Calculations on InPd3 (space group Pm-3m, cubic) with LAK yield a V/N of 17.4 Å^3/atom.

With DFT (r2SCAN), we obtain for Mo5Ti2 (space group C2/m, monoclinic) a V/N of 15.7 Å^3/atom.

Calculations on WSiC2 (space group P63mc, hexagonal) with PET-OMAD-S (machine-learned potential) yield a V/N of 11.5 Å^3/atom.

With DFT-PBEsol, we obtain for 15R-zinc monosulfide (uniaxially strained by -0.75% along [0001]) a V/N of 19.2 Å^3/atom. In experiments on unstrained ZnS (15-layer polytype, R3m), the volume is 19.85 Å³/atom (diffraction).

Calculations on gallium monoselenide (space group Fm-3m, cubic) with DFT (LDA) yield a V/N of 19.6 Å^3/atom. Experimentally, GaSe (P63/mmc) has a volume of 24.13 Å³/atom (diffraction).

With DFT (r2SCAN), we obtain for In2TeS (space group Ima2) (+2.4% biaxial strain in the (001) plane) a V/N of 30.8 Å^3/atom.

With PBEsol+D3(BJ), we obtain for monobromosilane (space group Cmc21, orthorhombic) a V/N of 14.8 Å^3/atom.

With rev-vdW-DF2, we obtain for SnZrTi2S8 (space group P2/m, monoclinic) a V/N of 20.9 Å^3/atom.

Calculations on Ru2BaSiP (space group I4mm, tetragonal) with DFT (LDA) yield a V/N of 18.8 Å^3/atom.

With DFT-PBEsol, we obtain for K2CP2 (space group I4/mmm, tetragonal) a V/N of 36.8 Å^3/atom.

With BEEF-vdW, we obtain for NiIrSi (space group P4/nmm, tetragonal) (external pressure of 6 GPa) a V/N of 12.3 Å^3/atom.

Calculations on SC16 gallium monoarsenide with Tersoff (force field) yield a V/N of 20.5 Å^3/atom. As measured, GaAs (F-43m) has a volume of 22.59 Å³/atom (diffraction).

With r2SCAN+rVV10, we obtain for SnTiZrS6 (space group P3m1, trigonal) a V/N of 21.7 Å^3/atom.

Calculations on MoAl4 (space group I4/m) with optB88-vdW yield a V/N of 15.4 Å^3/atom.

Calculations on PtNiNb5Ti (space group Pmm2, orthorhombic) (-1.5% biaxial strain parallel to (100)) with MACE-MPA-0 (machine-learned potential) yield a V/N of 16.5 Å^3/atom.

Calculations on FeIr6Cu (space group P4/mmm) (-2.4% uniaxial strain along [110]) with DFT-PBEsol yield a V/N of 13.3 Å^3/atom.

Calculations on KFeO3 (space group R-3) with DFT (r2SCAN) yield a V/N of 13.1 Å^3/atom.

With DFT-PBEsol, we obtain for Ba4SiBr4 (space group C2/m, monoclinic) a V/N of 42.0 Å^3/atom.

Calculations on Ca2NiCd3Ga4 (space group P-4m2) with DFT (r2SCAN) yield a V/N of 20.9 Å^3/atom.

With DFT (r2SCAN), we obtain for Cd3BeS4 (space group I-42m, tetragonal) (uniaxially strained by -1% along [110]) a V/N of 22.0 Å^3/atom.

Calculations on Cu4IrTi (space group F-43m, cubic) (+1.2% biaxial strain parallel to (001)) with HISS yield a V/N of 12.7 Å^3/atom.

Calculations on ordered NaAl0.25Ga0.75O2 (space group P1, triclinic) with DFT (r2SCAN) yield a V/N of 12.9 Å^3/atom.

Calculations on TiMnS8 (space group P422) with DFT-PBEsol yield a V/N of 16.5 Å^3/atom.

Calculations on ordered Zr2Te2.5S0.5 (space group C2/m, monoclinic) with DFT (r2SCAN) yield a V/N of 26.8 Å^3/atom.